HfTaNb2C4 (Cmmm, #65)
functional: MS0
volume per atom: 11.4 Å^3/atom

Hf2CrPd (Fm-3m)
functional: HSE
volume per atom: 17.2 Å^3/atom

ZrCuGa (F-43m)
functional: vdW-DF-cx
volume per atom: 17.4 Å^3/atom

indium phosphide (InP)
functional: r²SCAN
volume per atom: 25.8 Å^3/atom
experiment: volume 25.03 Å³/atom (diffraction)

MgZnTe2 (I-42d, #122), -1% biaxial strain in the (110) plane
functional: GGA-PBEsol
volume per atom: 30.2 Å^3/atom

Ga2Al2PAs3 (R3m, #160)
functional: GFN1-xTB (tight binding)
volume per atom: 22.4 Å^3/atom

Ti5NbN6 (P-3m1, #164)
functional: GGA-PBEsol
volume per atom: 9.5 Å^3/atom

NiAlGe (F-43m, #216), at 16 GPa
functional: r²SCAN
volume per atom: 13.2 Å^3/atom

Ag2BiAsO6 (C2, #5), +2.4% uniaxial strain along [100]
functional: r2SCAN+SOC
volume per atom: 13.8 Å^3/atom

MgHg6Te7 (R3m, #160), -0.8% uniaxial strain along [0001]
functional: GGA-PBEsol
volume per atom: 34.2 Å^3/atom

KSbTe2 (C2/c, #15)
functional: GGA-PBEsol
volume per atom: 38.3 Å^3/atom

half-Heusler titanium cobalt antimonide (F-43m, #216), +0.75% biaxial strain in the (001) plane
functional: PET-MAD-S 1.6 (machine-learned potential)
volume per atom: 16.8 Å^3/atom

AgPdP (F-43m, #216)
functional: HSE12s
volume per atom: 16.7 Å^3/atom

cesium dibromoiodide (CsIBr2) (R-3m, #166)
functional: HSE
volume per atom: 42.6 Å^3/atom

Ga4Se2Te3S (P1, #1)
functional: GGA-PBEsol
volume per atom: 27.3 Å^3/atom

Pt3Au5 (R-3m, #166)
functional: optB88-vdW
volume per atom: 17.1 Å^3/atom